## Ba₅Bi₂OS (P4/mmm)
r²SCAN results
E_f: -1.8 eV atom⁻¹

## Ti₅Te₄ (I4/m), ε_[110] = -1%, uniaxial
PBEsol results
volume per atom: 21 Å3/atom
experiment: unstrained Ti5Te4 (I4/m): volume = 21.65 Å³/atom (diffraction)

## Lu₃NiGa₂Mg₃ (P6̄2m)
PBEsol results
E_f: -0.4 eV atom⁻¹

## Fe₂Ni₃Ge (P3̄m1), under 4.5 GPa
PBEsol results
length of lattice vector a: 3.941 Å
lattice parameter c: 9.777 Å
volumetric mass density: 9.101 g cm⁻³
average nearest-neighbor distance ⟨dNN⟩: 2.340 Å
d_min(Fe–first shell): 2.305 Å
largest Fe–ligand distance in the first coordination shell: 2.677 Å

## LaMn₂Si₂N (Cmmm), ε_[100] = +1%, uniaxial
PBEsol+DMFT results
largest persistent d-electron local moment in the paramagnet: 2.083 Bohr magnetons
max. d-shell μ_inst: 2.643 Bohr magnetons

## BaSr₄Ca₄ (I4/mmm)
HSE06 results
computed Eg: 0.0 eV

## LaIr2Ga2 (I4/mmm)
PBEsol results
volume per atom: 18 Å3/atom

## Cs₆H₄ClF (C2/m)
HSE06 results
volume per atom: 34 Å3/atom